Simulation summary

rock-salt KF, +0.8% isotropic strain within the (001) plane
functional: PBEsol+D3(BJ)
remark: without LO-TO splitting
highest optical phonon frequency at Γ: 211 cm⁻¹
experimental value: unstrained KF (Fm-3m): highest zone-centre phonon = 185.8 cm⁻¹

GeSiO₄ (P2), under uniaxial strain of -0.5% in the [001] direction
functional: DFT-PBEsol
remark: without LO-TO splitting
highest optical phonon frequency at Γ: 1088 cm⁻¹

MoNbN₂ (Pmm2)
functional: DFT-PBEsol
remark: without LO-TO splitting
highest optical phonon frequency at Γ: 604 cm⁻¹

NbTaTe₈ (P422)
functional: DFT-PBE
remark: without LO-TO splitting
highest optical phonon frequency at Γ: 212 cm⁻¹